K4HgP2 (R-3m); GGA-PBEsol; calculated band gap 0.98 eV
Al3P2As(010) (Imm2, #44), 5.9 Å film; PBE0@PBE; ionization potential 6.16 eV
WNbSe4 (P-6m2, #187), substitutional Sb impurity at the W site (Sb_W), 1 in 4; GFN1-xTB (tight binding) (remark: doubtful: it relaxed to a cell whose proportions differ from the given one's by over 8%); density of states within about 0.4 eV of the Fermi level 0.713 states/eV per atom
MnCdO2 (Cm, #8); PET-OMat-S (machine-learned potential); bulk modulus 97 GPa
InAl5P6 (Cm, #8); GGA-PBE (remark: doubtful: it includes the strain energy of another functional's geometry); formation energy -0.55 eV per atom
NbMoAl6 (P4/mmm); GGA-PBEsol (remark: doubtful); density of states within about 0.4 eV of the Fermi level 0.387 states/eV per atom
half-Heusler FeTiSb(110), 4.2 Å film; GGA-PBEsol; surface energy 1.64 J/m²
B20 MnSi (P213); BLYP; density of states within about 0.2 eV of the Fermi level 0.632 states/eV per atom; spin polarisation near the Fermi level -45.22 %; largest spin moment on one atom 0.998 μB [experiment: ordered moment = 0.4 μB (for Mn, roughly, in the limit of 0 K)]
Ba2TiRuO6 (P4/mmm); HSE03; largest spin moment on one atom 1.222 μB
WNb2CN2 (Amm2, #38), neutral vacancy on the W sublattice (V_W), 30-atom cell, from the pure elements; GGA-PBEsol; formation energy 2.02 eV
3R-molybdenum(IV) selenide (R3m, #160), 2D sheet, 3 layers; GGA-PBE (remark: doubtful); electron affinity 4.10 eV
ZrTiN2 (R-3m, #166), neutral vacancy on the Ti sublattice (V_Ti), 28-atom cell; GGA-PBE; density of states within about 0.4 eV of the Fermi level 0.297 states/eV per atom
ZrHfSi2O8 (I-4m2, #119), substitutional Bi impurity at the Hf site (Bi_Hf), 1 in 4; r²SCAN; net spin moment of the cell 1 μB; largest spin moment on one atom 0.155 μB
Rb3As (trirubidium arsenide) (P63/mmc, #194); GGA-PBE (remark: doubtful); density of states within about 0.4 eV of the Fermi level 0.147 states/eV per atom
GaIn3P4 (P-4m2, #115), neutral vacancy on the Ga sublattice (V_Ga), under +1.6% of biaxial strain in the (001) plane (on the ordered crystal's own axes), 32-atom cell; PBEsol+D3 (remark: doubtful); net spin moment of the cell 0.004 μB; largest spin moment on one atom 0.001 μB
AlZr3N (Cmcm, #63), neutral Al-on-Zr antisite defect (Al_Zr) (15-fold site), 30-atom cell, from the pure elements; r²SCAN (remark: doubtful: it includes the strain energy of another functional's geometry); formation energy 2.11 eV
rutile titanium(IV) oxide(001) (P42/mnm, #136), 7.3 Å film; HSE06; electron affinity 3.44 eV [experiment: TiO2 (rutile, P42/mnm): electron affinity = 3.9 eV (approximate)]
HfZr5N6O3 (Cm); GGA-PBEsol; hole mass (harmonic mean over directions) 1.100 m_e; energy of mixing from Hf2N2O and Zr2N2O in the Cm structure 3.23 meV/atom
ReSTe (I-4m2), neutral Re vacancy, 24-atom cell, from the pure elements; GGA-PBE; formation energy 2.20 eV
WRuSi (P31m); r2SCAN+SOC (remark: doubtful: the average over energy may be far from the value at the Fermi level itself, and can even change the other way); density of states within about 0.4 eV of the Fermi level 0.781 states/eV per atom
ZnHgSe2(11-20) (P3m1, #156), 6.2 Å film; GGA-PBEsol; ionization potential 5.71 eV
Ga6N5P (P3m1, #156), substitutional O impurity at the N site (O_N) (site 2 of 5), 1 in 15; GGA-PBEsol; substitution energy -0.72 eV
CoW(11-20) (P-6m2, #187), 4.0 Å film; GGA-PBEsol; net magnetic moment 0.63 μB per atom
Y2SSe2 (P-6m2, #187), under -1% of biaxial strain in the (0001) plane (on the ordered crystal's own axes); GGA-PBEsol; calculated widest gap near the Fermi level 0.751 eV; calculated gap between filled and empty levels 0.751 eV